ThRu<sub>2</sub>B<sub>2</sub> (Fddd), neutral Th monovacancy, 30-atom cell, μ<sub>i</sub> = μ<sub>i</sub>(pure element)
functional: PBEsol
formation energy: 4.6 eV

BP (boron phosphide), (110) surface slab, around 10 Å in thickness
functional: HSE06@PBE
electron affinity: 4.7 eV

MoSSe (P6<sub>3</sub>mc), free-standing 2D crystal, 1-layer-thick film
functional: PBE+D3(BJ)
formation energy: -0.7 eV per atom

ScFeCl<sub>6</sub>, free-standing 2D crystal
functional: PBE
electron affinity: 6.7 eV

TiSiO<sub>4</sub> (titanium orthosilicate) (Pmn2<sub>1</sub>), (100) face, 5.7 Å slab
functional: PBE
electron affinity: 4.5 eV

GeSi3 (R3m), (11-20) surface, 5.8 Å film, hydrogen-capped
functional: PBE
remark: doubtful: it includes the strain energy of another functional's geometry
surface energy relative to the bulk and H2 molecules: 0.080 J/m²

Ti<sub>2</sub>NbAl<sub>3</sub>(10-10) surface (P-3m1), 11.7 Å slab
functional: PBEsol
mean distance to the nearest neighbour: 2.653 Å
distance between the film's outermost nuclei: 10.62 Å
shortest distance between two atoms: 2.590 Å

Ge<sub>2</sub>Si (F222), substitutional Mn on the Si site, in-plane biaxial strain of -1%, (110) orientation (pseudocubic {100}), 1-in-10 substitution
functional: LDA
theoretical gap between filled and empty levels: 0.000 eV

rhombohedral LaAlO3 (R-3c)
functional: optB88-vdW
theoretical band gap: 4.0 eV
expt.: band gap = 5.6 eV (single crystal, optical measurement)

zinc blende ZnS, neutral native Zn interstitial, 32-atom host supercell, S-rich regime
functional: PET-OMat-S (machine-learned potential)
formation energy: 5.3 eV

ordered MoS<sub>1.5</sub>Se<sub>0.5</sub> (P-1), substitutional In on the Mo site (next to 4 S and 2 Se), 1 in every 8 substituted
functional: PBE+D3(BJ)
lattice constant a: 3.221 Å
lattice constant b: 5.649 Å
lattice constant c: 12.57 Å
mean distance from the doped site to its 6 nearest neighbours: 2.592 Å
change in volume per atom: 3.194 %

Ga<sub>3</sub>As<sub>2</sub>Sb(11-20) surface (P3m1), 8.2 Å slab
functional: HSE06
ionization potential: 5.2 eV

NiSn(100) surface (Pnma), 8.8 Å slab
functional: r2SCAN+rVV10
surface energy: 1.6 J/m²

ordered Zr<sub>0.5</sub>Ti<sub>0.5</sub>Si(010) surface (Pmn2<sub>1</sub>), 13.4 Å slab
functional: PBE
work function: 2.6 eV

ordered Ge<sub>0.5</sub>Sn<sub>0.5</sub>S<sub>0.5</sub>Te<sub>0.5</sub> (R3m), substitutional P on the S site, 1 in every 7 substituted
functional: PW91
remark: doubtful: it includes the strain energy of another functional's geometry
substitution energy: 1.0 eV

Bi2TeSe (P3m1)
functional: GFN1-xTB (tight binding)
bulk modulus: 63 GPa

face-centered cubic gold(111) surface, 16.8 Å slab
functional: PBE
mean distance to the nearest neighbour: 2.952 Å
distance between the film's outermost nuclei: 14.52 Å
shortest distance between two atoms: 2.952 Å

Mg2CdZn3O6 (P3m1), Al substituting for Zn (site 1 of 3), 1 in 9
functional: PBEsol
lattice constant a: 3.291 Å
lattice constant c: 15.99 Å
mean distance from the doped site to its 4 nearest neighbours: 1.803 Å
change in volume per atom: -0.244 %

Ta2W2CN3 (P3m1), Se substituting for N (next to 6 W), 1 in 12
functional: PBEsol
substitution energy: 4.8 eV

ordered Al<sub>0.4</sub>Ga<sub>0.6</sub>P(100) surface (I-4m2), 5.8 Å slab
functional: PBE
ionization potential: 5.5 eV

BiAlO<sub>3</sub>(001) surface (C2/m), 13.5 Å slab
functional: HSE06@PBE
electron affinity: 3.4 eV

ordered Sn<sub>0.5</sub>Si<sub>0.5</sub>O<sub>2</sub> (C222<sub>1</sub>)
functional: PBEsol
remark: doubtful
hole mass (harmonic mean over directions): 3.889 m_e

TiMo2 (Fmmm), (001) surface, 6.6 Å film
functional: r2SCAN
remark: doubtful: it includes the strain energy of another functional's geometry
surface energy: 2.8 J/m²

Ga4SbAs3 (P-43m)
functional: LDA
theoretical band gap: 0.0 eV
expt.: GaAs0.75Sb0.25 (alloy, F-43m): band gap = 1.08 eV (film, 300 K, photoemission)